{"compound": "Rh4Bi4Se3S", "space_group": "R3, #146", "system": "under uniaxial strain of +1.6% in the [11-20] direction, other dimensions fixed", "method": "DFT (r2SCAN)", "remark": "without LO-TO splitting", "highest Γ-point phonon frequency [1/cm]": 286}
{"compound": "AuAg2In", "space_group": "Pmmm, #47", "method": "DFT (r2SCAN)", "unit-cell parameter a [Å]": 4.105, "b-axis length [Å]": 4.107, "c-axis length [Å]": 4.358, "volumetric mass density [g/cm3]": 11.92, "average nearest-neighbor distance [Å]": 2.903}
{"compound": "ZrS3", "space_group": "P21/m", "system": "+0.75% uniaxial strain along [100]", "method": "MACE-MPA-0+D3(BJ) (machine-learned potential)", "remark": "without LO-TO splitting", "highest Γ-point phonon frequency [1/cm]": 492, "experimental value": "unstrained ZrS3 (monoclinic ZrS3 type, P21/m): highest zone-centre phonon = 527 cm⁻¹ (Raman spectroscopy)"}
{"compound": "RbHS", "space_group": "P21/m", "system": "on the lattice of KHS", "method": "HSE06+BSE", "lowest direct exciton binding energy [eV]": 0.730, "excitation energy of the lowest-lying bright excitonic state [eV]": 3.876, "n(589 nm) with excitonic effects": 1.924}
{"compound": "B2AsP", "space_group": "R3m", "system": "1 + 1 superlattice", "method": "DFT (r2SCAN)", "volume per atom [Å^3/atom]": 13}
{"compound": "NbSi4C5", "space_group": "I-4m2, #119", "method": "DFT (PBEsol)", "calculated band gap Eg [eV]": 0.0}
{"compound": "ZnGe4O9", "space_group": "C2, #5", "method": "hybrid DFT (HSE06)", "remark": "without LO-TO splitting", "highest Γ-point phonon frequency [1/cm]": 945}
{"compound": "GdZn2Al2", "space_group": "I4/mmm, #139", "method": "DFT (PBEsol)", "D(E) averaged from about 0.2 eV below to about 0.2 eV above EF [states/eV per atom]": 0.297, "degree of spin polarisation around EF [%]": -25.25, "Hill shear modulus [GPa]": 54.92, "Young's modulus (Voigt–Reuss–Hill average) [GPa]": 135.9, "C11 [GPa]": 146.4, "C12 [GPa]": 43.54}
{"compound": "BaMg2PtSi", "space_group": "I4mm", "method": "DFT (r2SCAN)", "D(E) averaged from about 0.2 eV below to about 0.2 eV above EF [states/eV per atom]": 0.397, "intraband plasma frequency ωp (isotropic average) [eV]": 3.954, "intraband plasma energy for polarisation parallel to the basal plane [eV]": 2.931, "ωp ∥ c [eV]": 5.452, "directionally averaged resistivity–mean free path product [10⁻¹⁶ Ω m²]": 21.64, "basal-plane ρλ [10⁻¹⁶ Ω m²]": 31.32}
{"compound": "In4AlSb5", "space_group": "I-4m2, #119", "method": "PET-OMat-S+D3(BJ) (machine-learned potential)", "volume per atom [Å^3/atom]": 34}
{"compound": "Mg2GaGe", "space_group": "Amm2, #38", "method": "SCAN", "volume per atom [Å^3/atom]": 19}
{"compound": "L12 TiIr3", "space_group": "Pm-3m", "method": "MS2", "volume per atom [Å^3/atom]": 14, "experimental value": "volume = 14.36 Å³/atom (diffraction)"}
{"compound": "NbIrSi", "space_group": "F-43m, #216", "method": "DFT (PBEsol)", "Hill-averaged Poisson ratio": 0.324, "aggregate compressional wave velocity VP [km s⁻¹]": 5.767, "vt (polycrystal) [km s⁻¹]": 2.946, "elastic Debye temperature θD [K]": 381.9}
{"compound": "CdZn4O5", "space_group": "R3m, #160", "method": "DFT (PBEsol)", "enthalpy of formation [eV per atom]": -1.3}
{"compound": "Cu2ZnSnSe4", "space_group": "I-42m", "method": "MACE-MPA-0 (machine-learned potential)", "remark": "without LO-TO splitting", "highest Γ-point phonon frequency [1/cm]": 211, "experimental value": "Cu2ZnSnSe4 (I-4): highest zone-centre phonon = 236 cm⁻¹ (powder, Raman)"}
{"compound": "α-SnS", "system": "(001) in-plane biaxial strain of -3%", "method": "MACE-MPA-0 (machine-learned potential)", "volume per atom [Å^3/atom]": 26, "experimental value": "unstrained SnS (Pnma): volume = 24.54 Å³/atom (diffraction)"}